Calculated properties

Formula, Symmetry, Method, V/N [Å³ per atom], experimental value
Nb₄Sr₅O₁₅, P3̄m1, DFT (PBEsol), 13.1, "Nb4Sr5O15 (P-3c1): volume = 13.30 Å³/atom (293 K, diffraction)"
Pd5Ag2, C2/c, r²SCAN+rVV10, 15.3, -
ordered CoSe₁.₇₅S₀.₂₅, R3, SevenNet-0 (machine-learned potential), 16.4, -
TiAl7O12, P1, DFT (PBEsol), 8.6, -
La4InSnGe4, P4/m, DFT (PBEsol), 25.4, -
Co₂Ru₁₀MoTa₃, I4/mmm, SevenNet-0 (machine-learned potential), 14.5, -
Ga2Al2PSb3, Pmm2, r²SCAN+D3(BJ), 26.3, -
Ga₂Au₂Ba, I4/mmm, r²SCAN+D3(BJ)-ATM+SOC, 22.7, -
Cu₈CaBaP₄, C2/m, DFT (PBEsol), 15.8, -
CuAuYMg, F4̄3m, SevenNet-0 (machine-learned potential), 19.9, -
Zr2FeRuCo8, P-4m2, r2SCAN meta-GGA, 12.8, -
In₂Ni₅Co, I4/mmm, DFT (PBEsol), 12.5, -
CuAcTeO₆, P312, r2SCAN meta-GGA, 13.9, -
Fe₅VC₂, P2₁, SevenNet-0 (machine-learned potential), 9.7, -
HRhS₂, Pmn2₁, rVV10, 16.3, -
Ag4Al3GaSe8, P1, HSE06 hybrid DFT, 25.0, -
ordered V₂Al₀.₇₅Ga₀.₂₅, Immm, PET-MAD-S 1.6 (machine-learned potential), 14.0, -
La4InGa2, R-3m, PET-OMat-S (machine-learned potential), 30.4, -
Ga₃N₂P, Cmc2₁, MACE-MPA-0 (machine-learned potential), 14.3, -
Mo₃SnZr₂Se₁₂, P312, rev-vdW-DF2, 22.7, -
Al₂GaInHf₈N₄, Imm2, r2SCAN meta-GGA, 15.8, -
LaPdPb, P-62m, DFT (PBEsol), 24.2, -
WV, Fd3̄m, DFT (PBEsol), 14.3, -
Pt5Cu2Ga, Pbam, r2SCAN meta-GGA, 14.2, -